- SnVS3Se (P3m1): DFT (PBE) net spin moment 0.17 μB/atom
- CuAgRu (Imm2), pressure: 3 GPa: DFT-LDA atomic volume 13.4 Å³ per atom
- Rh2P (Fm-3m): r2SCAN meta-GGA (remark: doubtful) isotropic shear modulus μ (Hill approximation) 91.57 GPa, ν_H 0.334, v_L (polycrystal) 6.247 km s⁻¹, transverse elastic wave velocity in the polycrystal 3.120 km s⁻¹, θ_D from elastic constants 433.1 K
- hexagonal GaN, ε_[11-20] = +1%, uniaxial: GW (G0W0 from PBE) computed band-gap energy 2.98 eV [observed: unstrained GaN (wurtzite, P63mc): band gap 3.4 eV (optical)]
- FeS, 2D sheet, +1.5% in-plane uniaxial strain perpendicular to the shortest lattice vector, other dimensions fixed: optB88-vdW near-Fermi-level density of states (DOS, window half-width ≈ 0.2 eV) 0.521 states/eV per atom, E_strain 1.238 meV per atom, uniaxial stress (tension positive) 1.086 N/m
- perovskite RbMnF3 (Pm-3m): r2SCAN meta-GGA (remark: doubtful: it includes the strain energy of another functional's geometry) heat of formation -3.03 eV per atom
- WS2, 2D sheet, +0.8% in-plane biaxial strain: HSE06@PBE computed band-gap energy 2.14 eV
- FeBi2LaO6 (R3): WC highest spin magnetic moment among all atomic sites 3.738 Bohr magnetons
- Cu2Au (P-3m1): DFT (PBEsol) near-Fermi-level density of states (DOS, window half-width ≈ 0.2 eV) 0.281 states/eV per atom, Fermi velocity averaged over the Fermi surface 11.06 10⁵ m/s
- PtS (P42/mmc): SevenNet-0 (machine-learned potential) atomic volume 19.1 Å³ per atom [observed: volume 18.36 Å³/atom (diffraction)]
- SnGeSi2N4 (I-4), pressure: 8 GPa: r2SCAN meta-GGA near-Fermi-level density of states (DOS, window half-width ≈ 0.2 eV) 0.113 states/eV per atom
- ZnMg3Te4 (Pm-3m): PET-OMat-S (machine-learned potential) (remark: without LO-TO splitting) highest-frequency Γ mode without LO–TO splitting 175 cm^-1
- AlInRu2Sc4 (Pmmm): DFT (PBE) mass density 5.755 g/cm3, mean nearest-neighbour (NN) spacing 2.842 angstrom, a-axis lattice constant 3.305 angstrom, length of lattice vector b 6.605 angstrom, cell parameter along the c axis 6.924 angstrom, average distance from the Ru site to its 8 nearest neighbors 2.786 angstrom
- SnCu4As4 (P-43m): PET-MAD-S 1.6 (machine-learned potential) (remark: without LO-TO splitting) highest-frequency Γ mode without LO–TO splitting 263 cm^-1
- Sn2LaKO6 (I-42m), -1.5% isotropic strain within the (001) plane: MACE-MPA-0 (machine-learned potential) E_strain 4.850 meV per atom, mean in-plane normal stress in the tension-positive convention -3.903 GPa
- cubic HfO2 (Fm-3m): DFT (PBE) computed band-gap energy 3.85 eV [observed: HfO2 (phase not stated): band gap 5.8 eV (approximate value)]